formula, symmetry, system, observed, theory, remark, result
MoGa3O6, #148, -, -, r2SCAN+U, -, max. atomic moment 1.67 μ_B; volume magnetization μ0M 0.00 T; E(lowest non-FM order) − E(FM) -422 meV per magnetic atom
Fe3BaO6, #12, -, -, r2SCAN+U, -, theoretical energy gap 0.69 eV
CsNiF3, Pm-3m, -, "CsNiF3 (P63/mmc): ordered moment 2.26 μB (for Ni, neutron diffraction); CsNiF3 (phase not stated): saturation moment per atom 0.12 μB (4.2 K, not the form ordering near 2.7 K)", r2SCAN+U, -, max. atomic moment 1.77 μ_B; volume magnetization μ0M 0.00 T; E(lowest non-FM order) − E(FM) -50 meV per magnetic atom
Ac2RaO4, #227, -, -, HSE06 hybrid DFT, -, theoretical minimum vertical gap between the valence and conduction bands 3.83 eV; crystal density 7.74 g/cm3; E_compound − E_competing phases 3 meV/atom
Ba3(BO3)P, R3m, -, -, r2SCAN+rVV10, -, net magnetic moment μ 0.00 Bohr magnetons per atom
MnSrGe2, #119, -, -, r2SCAN meta-GGA, -, crystal density 5.41 g/cm3; E_compound − E_competing phases 40 meV/atom; cohesion energy 3.70 eV/atom; electronic DOS g(EF) 0.30 per eV per atom
V3BN, #63, -, -, r2SCAN meta-GGA, -, V/N 9.8 Å³ per atom
La4Ni7Sn8, P-42m, -, -, r2SCAN meta-GGA, -, enthalpy of formation -0.58 eV/atom
Rh4CaBaP4, #123, -, -, r2SCAN meta-GGA, -, net magnetic moment μ 0.00 Bohr magnetons per atom
SrBr2·H2O, #62, -, "formation enthalpy -246.2 kcal/mol for SrBr2(H2O)1 (single crystal, 298 K)", r2SCAN+rVV10, -, enthalpy of formation -1.79 eV/atom
Be2PN3, Imm2, no spin, -, DFT (PBE), -, crystal density 3.19 g/cm3; cohesion energy 5.43 eV/atom
LuAuAl, Pnma, -, -, r2SCAN meta-GGA, -, crystal density 11.20 g/cm3; E_compound − E_competing phases -76 meV/atom; cohesion energy 4.62 eV/atom; electronic DOS g(EF) 0.46 per eV per atom
2H-Si, -, -, Si (phase not stated): density 2.33 g/cm³ (p+ diffused layer), LAK, -, crystal density 2.29 g/cm3; E_compound − E_competing phases 17 meV/atom
MgCaK2Sb2, #72, -, -, DFT (PBE), -, theoretical energy gap 1.42 eV
FeBeB, Cmcm, -, -, r2SCAN meta-GGA, -, net magnetic moment μ 0.00 Bohr magnetons per atom
Be4Cl3F5, P1, -, -, r2SCAN meta-GGA, -, V/N 15.8 Å³ per atom
FeCs4O4, #82, -, -, DFT (PBE), -, V/N 26.6 Å³ per atom
BeZnSe2, #122, -, -, HSE06 hybrid DFT, -, enthalpy of formation -0.89 eV/atom
hawleyite (CdS), -, -, -, HSEsol, -, net magnetic moment μ 0.00 Bohr magnetons per atom
VZnAgO4, #7, -, -, DFT (PBEsol), -, crystal density 4.57 g/cm3
VFe2NaN4, #31, -, -, r2SCAN meta-GGA, -, V/N 11.9 Å³ per atom
VO2F, #14, -, -, HSE06 hybrid DFT, -, theoretical energy gap 3.07 eV
Ta2NiS5, #63, -, -, r2SCAN meta-GGA, -, V/N 20.7 Å³ per atom
AuCsO, #139, -, volume 26.54 Å³/atom (diffraction), DFT (PBE), -, V/N 28.3 Å³ per atom
Co2GeSe3, #4, -, -, r2SCAN meta-GGA, -, V/N 15.9 Å³ per atom
LaNi2H6, P6/mmm, -, -, r2SCAN meta-GGA, -, enthalpy of formation -0.46 eV/atom
BaCsCl3, #63, -, -, DFT (PBE), -, crystal density 3.15 g/cm3; E_compound − E_competing phases 26 meV/atom; cohesion energy 3.74 eV/atom
Rb2O, R-3m, -, Rb2O (Fm-3m): volume 25.52 Å³/atom (diffraction), vdW-DF3-opt2, -, V/N 28.1 Å³ per atom
ZnLiI3, #20, -, -, r2SCAN+rVV10, -, V/N 34.8 Å³ per atom
Co4Na3Ge4, #217, -, -, DFT (PBEsol), -, net magnetic moment μ 0.00 Bohr magnetons per atom
RuNd2NaO6, #14, -, -, HSE06 hybrid DFT, 4f levels left out, theoretical energy gap 2.77 eV
BiKCs2F6, #87, -, BiKCs2F6 (Fm-3m): volume 21.83 Å³/atom (diffraction), r2SCAN meta-GGA, -, V/N 21.9 Å³ per atom